| compound | symmetry | system | method | result | measured |
|---|---|---|---|---|---|
| InSn2 | P2_1, monoclinic | - | DFT-PBE | cell volume per atom 28.3 Å³/atom | - |
| Ru2Cu3Al5 | C2/m, monoclinic | (110) slab, 15.9 Å thin film | DFT-PBEsol | workfunction 4.53 eV | - |
| WMoS4 | Pmmn, orthorhombic | 2D slab, 2 layers thick | HSEsol | calculated minimum direct band gap 2.254 eV | bulk Mo0.5W0.5S2 (alloy, 2H, P63/mmc): smallest direct gap = 1.94 eV (80 K, reflectance spectroscopy) |
| Fe (iron) | - | (110) thin film, approximately 10 Å thick, with Co on the outermost Fe sites | DFT-PBEsol | mean density of states in a window of roughly ±0.2 eV centred on EF 0.956 states/eV per atom; DOS spin polarization near EF -47.86 %; largest on-site spin moment 2.541 μ_B | - |